alpha-PbO2-type tin(IV) oxide (space group Pbcn); r2SCAN; net spin moment 0.00 μB/atom
C-polar (111) surface of zinc-blende SiC with CN at two-thirds of the sites and arsenic at the rest; VASP (PBE); grafting energy (ΔE_graft) 0.400 eV per site; IE 9.67 eV; electron affinity (EA) 8.32 eV
potassium trichlorocuprate(I) (K2CuCl3) (space group Cmcm); rev-vdW-DF2; V/N 24.8 Å3/atom
B2 AuCd (space group Pm-3m), (211)-oriented surface; r2SCAN (remark: perhaps lowered by a distortion); surface energy per unit area 0.75 J m-2
KTl3O2F4 (space group Pmc2_1); PBE; E_form -1.58 eV per atom
YNi4Sn2 (space group P4_2/mnm), H at an interstitial site; r2SCAN; binding energy of an extra hydrogen atom to the host lattice 0.28 eV; relaxation volume of one H interstitial 3.1 Å³; change in the cell's net magnetic moment due to a single hydrogen interstitial -1.62 μB
BaRhGe3 (space group I4mm); r2SCAN; V/N 21.2 Å3/atom
magnesium thioindate (MgIn2S4) (space group Fd-3m); HSE06; calculated Eg 2.75 eV
Ni2GaBi2 (space group P-3m1); r2SCAN; modulus of rigidity (G) 16 GPa; Young modulus 42 GPa
Ir5Ga (space group P63/mcm), (11-20) surface; r2SCAN; work function Φ 5.26 eV
ZrTcP (space group P-62m), (11-21)-oriented surface; PET-MAD, on structures that it relaxed and DFT didn't (remark: on the ZrP side of (11−21), nearest to Tc); N2 dissociation barrier from the adsorbed state, with energies and relaxed structures from a machine-learned interatomic potential 1.02 eV; N2 dissociation TS energy from a machine-learning potential on structures it optimized -0.16 eV; dissociative adsorption energy of N2 with fragments on neighboring sites, relaxed and evaluated with a machine-learned potential -2.08 eV
AgCuI2 (space group P-4m2); r2SCAN+rVV10; net spin moment 0.00 μB/atom
tantalum oxide nitride (TaON) (space group Pnma); r2SCAN; crystal density 12.76 g/cc; decomposition energy ΔEd (compound minus competing phases) 259 meV atom⁻¹; cohesive energy per atom 7.12 eV per atom
Sr8(CN2)Te7 (space group R-3m), substitutional Sb impurity at the Te site; r2SCAN+rVV10; defect luminescence FWHM at 300 K 0.35 eV; defect Huang-Rhys factor S 24.1
LiCaGaF6 (space group P-31c); r2SCAN; E_form -3.44 eV per atom
CaGdPd6 (space group Pmma); r2SCAN; crystal density 10.04 g/cc; decomposition energy ΔEd (compound minus competing phases) 26 meV atom⁻¹; cohesive energy per atom 4.52 eV per atom; electronic density of states at the Fermi level N(EF) 0.60 per eV per atom
B1 rubidium chloride; r2SCAN+rVV10; energy of the self-trapped hole level above the valence band maximum 2.88 eV; EST (hole) 0.84 eV
HfPt5 (space group P-62m), (11-20) surface; r2SCAN; surface energy per unit area 1.81 J m-2
Pd3HgH (space group Pm-3m); r2SCAN+rVV10; net spin moment 0.00 μB/atom
Ru: the Ru(0001) surface with 3 C and 1 O added, structure da8cc5; our DFT code (PBEsol); ΔE vs. initial structure -0.36 eV
PrMg4Zr (space group P4/nmm); r2SCAN; crystal density 3.77 g/cc; electronic density of states at the Fermi level N(EF) 0.618 per eV per atom
TiC on 1.9 nm HfO2 and 0.7 nm SiO2, oxygen plane with 3 N, contact plane with 4 Al; PBEsol rigid separation; W_sep 6.13 J m-2
YNi2Si (space group Pnma); r2SCAN; calculated Eg 0.00 eV
La2IrSi (space group I4/mmm), NM calculation; r2SCAN+rVV10; crystal density 8.68 g/cc; cohesive energy per atom 5.72 eV per atom; electronic density of states at the Fermi level N(EF) 0.59 per eV per atom
Na2HfO3 (space group C2/c); r2SCAN; E_form -2.85 eV per atom
Al3AsTe3 (space group Cm); HSE06+D3; net spin moment 0.00 μB/atom
LaPoI (space group P2_1/c); r2SCAN; V/N 42.3 Å3/atom
InAlS3 (space group Cmc21); HSE06; E_form -0.95 eV per atom
Si: silicon with 2 O and 1 S added, and 1 Si removed, in charge state +2, structure efaa90; our DFT code (PBEsol); ΔE vs. initial structure -0.73 eV
AcNiGe2 (space group I4_1/amd), (116)-oriented surface, NM calculation; r2SCAN; surface energy per unit area 0.97 J m-2
beryllium-doped GaAs with a dopant concentration of 10^18.1 cm⁻³, grown at 600 °C and anion share 0.42; HSE (33% exact exchange) defect energies in mass action; log10 p (cm^-3) 18.07; supersaturation of the dopant -0.425 eV
NaH (space group P63/mmc); r2SCAN; E_form -0.23 eV per atom; vs experimental value: NaH (Fm-3m): formation enthalpy -56.3 kJ/mol (at 298 K, from a table of selected values)